First-principles data

Calculations on 8H-ZnS (P6₃mc) with r2SCAN meta-GGA yield a volume of 20 Å³ per atom. Measurements on ZnS (P63mc) find a volume of 19.71 Å³/atom (8-layer polytype, diffraction).